Calculated properties

Compound & Space group & Case & Method & Remark & Result & measured \\
\hline
MgPd3N3F3 & Pm & - & PBE & - & DOS within ~0.4 eV of EF 0.398 states/eV per atom & - \\
In₅Sb₃ & #139 & - & PBE & - & DOS within ~0.4 eV of EF 0.507 states/eV per atom; maximum zone-centre vibrational frequency of the computational cell 108.1 cm⁻¹ & - \\
IrO2 & P42/mnm & (100) surface, 11.2 Å film & PBEsol & - & DOS within ~0.2 eV of EF 0.792 states/eV per atom & - \\
Si₄CGe₃ & #6 & C-site S (site 2 of 2), 1 in 4 & PBE & - & substitution energy E_sub -1.4 eV & - \\
HgZn₄Se₂STe₂ & #160 & - & PET-OMAD-S (machine-learned potential) & doubtful: the cell and its end members may not have kept one structure & mixing energy relative to HgZn₄Se₃Te₂ and HgZn₄S₃Te₂ in the R3m structure 3.443 meV atom⁻¹ & - \\
Ag3Cu3Sn2 & Pm & Cd substituting for Ag (site 1 of 3), 16.7% Cd & TPSS & - & DOS within ~0.4 eV of EF 0.250 states/eV per atom & - \\
Ti₃NbC₂ & #44 & neutral Ti monovacancy (site 1 of 3), 24-atom cell, from the pure elements & PBEsol & - & formation energy E_f 4.5 eV & - \\
In₄TeSeS₂ & #156 & under -1.5% of biaxial strain in the (0001) plane (on the ordered crystal's own axes) & PBE0 & - & calculated largest energy gap near the Fermi level 1.496 eV; calculated energy of the lowest unoccupied state relative to the highest occupied state 1.496 eV & - \\
Zr3Al & P63/mmc & (0001) surface, 5.0 Å film & r2SCAN & - & work function φ 4.1 eV & - \\
double perovskite LiSr₂ReO₆ & #87 & - & PBE & - & calculated smallest valence-to-conduction band gap at the same k-point 1.949 eV & - \\
Sc₂FeO₃S & #187 & - & PBEsol & - & unit cell dimension a 3.319 Å; unit-cell parameter c 10.48 Å & - \\
vacancy-ordered double perovskite Rb₂SnCl₆ & #225 & - & rSCAN & - & calculated smallest valence-to-conduction band gap at the same k-point 3.012 eV & optical gap 4.42 eV (powder, diffuse reflectance) \\